Computed values

ordered MnHg₀.₅Cd₀.₅ (space group Fm3̄m, #225), under uniaxial strain of +2.4% in the [111] direction | LDA (VWN) | magnetic moment: 0.00 μB/atom
NaVS₂ (space group C2/m, #12), under biaxial strain of +1.5% in the (001) plane | DFT (PBEsol) | magnetic moment: 0.00 μB/atom
FePt₄Ni₃ (space group P4mm, #99) | DFT (PBE) | magnetic moment: 0.81 μB/atom
LaCrGe₃ (space group P6₃/mmc, #194) | DFT (PBEsol) | magnetic moment: 0.24 μB/atom [expt.: saturation moment per atom 0.25 μB (hexagonal)]
ZrVO₄ (space group P3̄m1, #164) | r2SCAN+rVV10 | magnetic moment: 0.17 μB/atom
Co₃Al₂VO₈ (space group R3̄m, #166) | PBE+U | magnetic moment: 0.71 μB/atom
K₂NiF₄ (space group I4/mmm, #139) | DFT (r2SCAN) | magnetic moment: 0.29 μB/atom
Sr₂CuSbO₆ (space group Fm3̄m, #225), under uniaxial strain of +2% in the [001] direction | DFT (r2SCAN) | magnetic moment: 0.00 μB/atom